{"compound": "Ti4WCo3", "space_group": "P4/mmm", "method": "r2SCAN", "volume [Å3/atom]": 14.1}
{"compound": "C14H14O4", "space_group": "P-1", "method": "r2SCAN+rVV10", "volume [Å3/atom]": 8.2}
{"compound": "Na3Ce2MnS6", "space_group": "C2/m", "method": "r2SCAN", "volume [Å3/atom]": 22.7}
{"compound": "Sr11Zn4In9", "space_group": "Cmmm", "method": "r2SCAN", "volume [Å3/atom]": 30.8}
{"compound": "AcCrSbO6", "space_group": "Cc", "method": "r2SCAN+U", "volume [Å3/atom]": 13.9}
{"compound": "CrFe2", "space_group": "I4/mmm", "method": "r2SCAN", "volume [Å3/atom]": 11.8}
{"compound": "Ca9Ga10Nb2Si6O42", "space_group": "P1", "method": "r2SCAN", "volume [Å3/atom]": 12.2}
{"compound": "RaReO4", "space_group": "I41/a", "method": "r2SCAN", "volume [Å3/atom]": 18.1}
{"compound": "GaCrSe3", "space_group": "P21/m", "method": "r2SCAN+rVV10", "volume [Å3/atom]": 23.4, "measured": "GaCrSe3 (Pnma): volume 23.41 Å³/atom (diffraction)"}
{"compound": "Ba3RhC4", "space_group": "C2/m", "method": "r2SCAN", "volume [Å3/atom]": 21.8}
{"compound": "Ba4Rh3O10", "space_group": "P21/c", "method": "r2SCAN", "volume [Å3/atom]": 14.9}
{"compound": "CuInHfTe3", "space_group": "P21/m", "method": "r2SCAN+rVV10", "volume [Å3/atom]": 28.1}
{"compound": "Ba3ScTe2O9", "space_group": "P-3m1", "method": "r2SCAN", "volume [Å3/atom]": 14.9}
{"compound": "Ca2Au4InGe3", "space_group": "P-4m2", "method": "r2SCAN", "volume [Å3/atom]": 21.2}
{"compound": "Ba6InGe2", "space_group": "Immm", "method": "r2SCAN", "volume [Å3/atom]": 43.2}
{"compound": "Eu2MnSbO7", "space_group": "Imma", "method": "r2SCAN+U", "volume [Å3/atom]": 12.6}
{"compound": "WMoB", "space_group": "Fmmm", "method": "r2SCAN", "volume [Å3/atom]": 12.2}
{"compound": "Ca2YZn4Si4", "space_group": "Immm", "method": "r2SCAN", "volume [Å3/atom]": 19.0}
{"compound": "C9H8AgN5O3S2", "space_group": "P21", "method": "r2SCAN+rVV10", "volume [Å3/atom]": 10.7}
{"compound": "Sr2NiRh4Sn3", "space_group": "P-4m2", "method": "r2SCAN", "volume [Å3/atom]": 21.0}
{"compound": "Rb2KCdF6", "space_group": "P21/c", "method": "r2SCAN", "volume [Å3/atom]": 19.0}
{"compound": "Ba3CuSn3", "space_group": "C2/m", "method": "r2SCAN", "volume [Å3/atom]": 35.6}
{"compound": "C5H8AgBrN2", "space_group": "C2/c", "method": "r2SCAN+rVV10", "volume [Å3/atom]": 11.0}
{"compound": "InNbO4", "space_group": "Cmcm", "method": "r2SCAN", "volume [Å3/atom]": 14.8, "measured": "InNbO4 (P2/c): volume 11.96 Å³/atom (diffraction)"}